First-principles data

farringtonite magnesium phosphate [#14]
functional: r2SCAN
average linear thermal expansion coefficient at 100 K: 2.4 ×10⁻⁶ K⁻¹
average linear thermal expansion coefficient at 200 K: 5.9 ×10⁻⁶ K⁻¹
average linear thermal expansion coefficient at 300 K: 7.7 ×10⁻⁶ K⁻¹
average linear thermal expansion coefficient at 400 K: 8.7 ×10⁻⁶ K⁻¹
average linear thermal expansion coefficient at 500 K: 9.3 ×10⁻⁶ K⁻¹
average linear thermal expansion coefficient at 700 K: 9.9 ×10⁻⁶ K⁻¹
measured: linear thermal expansion coefficient = 7.97 10⁻⁶/K (farringtonite, Mg3(PO4)2-I, 293 K, high-temperature powder XRD)

ordered Hg0.125Cd0.875Te [#216]
functional: r²SCAN+rVV10
average linear thermal expansion coefficient at 1000 K: 4.9 ×10⁻⁶ K⁻¹
average linear thermal expansion coefficient at 1300 K: 4.9 ×10⁻⁶ K⁻¹

Fe2Al3Si [Fd-3m]
functional: r2SCAN
average linear thermal expansion coefficient at 1000 K: 12.1 ×10⁻⁶ K⁻¹
average linear thermal expansion coefficient at 1300 K: 12.0 ×10⁻⁶ K⁻¹

vanadium tetraphosphide [#15]
functional: r2SCAN
average linear thermal expansion coefficient at 100 K: 2.6 ×10⁻⁶ K⁻¹
average linear thermal expansion coefficient at 200 K: 6.3 ×10⁻⁶ K⁻¹
average linear thermal expansion coefficient at 300 K: 7.9 ×10⁻⁶ K⁻¹
average linear thermal expansion coefficient at 400 K: 8.6 ×10⁻⁶ K⁻¹
average linear thermal expansion coefficient at 500 K: 8.9 ×10⁻⁶ K⁻¹
average linear thermal expansion coefficient at 700 K: 9.2 ×10⁻⁶ K⁻¹

HoPtSn [#189]
functional: r2SCAN
average linear thermal expansion coefficient at 100 K: 8.9 ×10⁻⁶ K⁻¹
average linear thermal expansion coefficient at 200 K: 10.5 ×10⁻⁶ K⁻¹
average linear thermal expansion coefficient at 300 K: 10.9 ×10⁻⁶ K⁻¹
average linear thermal expansion coefficient at 400 K: 11.0 ×10⁻⁶ K⁻¹
average linear thermal expansion coefficient at 500 K: 11.1 ×10⁻⁶ K⁻¹
average linear thermal expansion coefficient at 700 K: 11.2 ×10⁻⁶ K⁻¹